Simulation summary

Ga₄N [Pm3̄m], fixed Ni₄N cell; PET-OMat-S (machine-learned potential) (remark: without LO-TO splitting); maximum zone-center phonon frequency (no LO-TO splitting): 736 cm^-1
Bi₂GeTe₄, atomically thin sheet, +1% equibiaxial in-plane strain; optB88-vdW; calculated band-gap energy: 0.2 eV
AuScSe₂ [P3m1]; DFT (PBE) (remark: doubtful: so small a gap may close between the k-points); calculated band-gap energy: 0.0 eV
AlFePtRh [Pmmm], under 4.5 GPa pressure; DFT-LDA; DOS within ~0.2 eV of E_F: 1.041 states/eV per atom; mean Fermi speed: 2.529 10⁵ m/s; DOS spin polarization near E_F: -62.97 %; max. atomic spin moment m_s: 2.852 Bohr magnetons
FePtNi [P3m1], +1.6% biaxial strain in the (11-20) plane, other dimensions held; DFT (PBEsol); DOS within ~0.2 eV of E_F: 0.893 states/eV per atom; mean Fermi speed: 3.912 10⁵ m/s; DOS spin polarization near E_F: -59.02 %; max. atomic spin moment m_s: 2.815 Bohr magnetons
CaCoO2 [P4/mmm]; WC; volume per atom: 11 A^3/atom
CO₄Pb [P4/nbm]; MACE-MPA-0 (machine-learned potential); enthalpy of formation: -1.0 eV per atom
BaCaO₆Sn₂ [Amm2], fixed BaCaTi₂O₆ cell; DFT (PBEsol); harmonic mean of the directional hole effective masses: 1.132 m₀
CdMg₃O₄ [Pm3̄m], under biaxial strain of -1.5% in the (111) plane, other dimensions fixed; r2SCAN meta-GGA (remark: doubtful); harmonic mean of the directional hole effective masses: 0.714 m₀
IrNiRuSi₆ [P3m1]; MACE-MPA-0 (machine-learned potential); Voigt–Reuss–Hill shear modulus: 23.22 GPa; aggregate Young's modulus Y (VRH): 66.57 GPa; single-crystal elastic constant C11: 188.9 GPa; single-crystal elastic constant C12: 146.4 GPa; single-crystal elastic constant C13: 151.7 GPa; single-crystal elastic constant C33: 249.5 GPa
wurtzite ZnS [P63mc], -3.6% uniaxial strain along [11-20]; Stillinger-Weber (force field); volume per atom: 20 A^3/atom; vs measured: unstrained ZnS (P63mc): volume = 19.81 Å³/atom (diffraction)
HgNSbZr [P3m1]; DFT (PBE) (remark: doubtful); unit-cell parameter c: 5.853 Å; mean distance between the Zr site and its first-shell neighbors: 1.863 Å
HfO₄Ti [P2₁]; HSE06 hybrid DFT; calculated smallest valence-to-conduction band gap at the same k-point: 4.409 eV
Ti6ZnSn [P-6m2], +1% biaxial strain in the (11-20) plane, other dimensions held; DFT (PBE); elastic strain energy: 2.908 meV per atom; average in-plane stress (tensile positive): 2.650 GPa
GaBNSb [P-6m2]; PBE+D3(BJ); bulk modulus B: 65 GPa
HfN₂Ti [Pmmn], under biaxial strain of -2% in the (001) plane; PET-MAD-S 1.6 (machine-learned potential) (remark: without LO-TO splitting); maximum zone-center phonon frequency (no LO-TO splitting): 589 cm^-1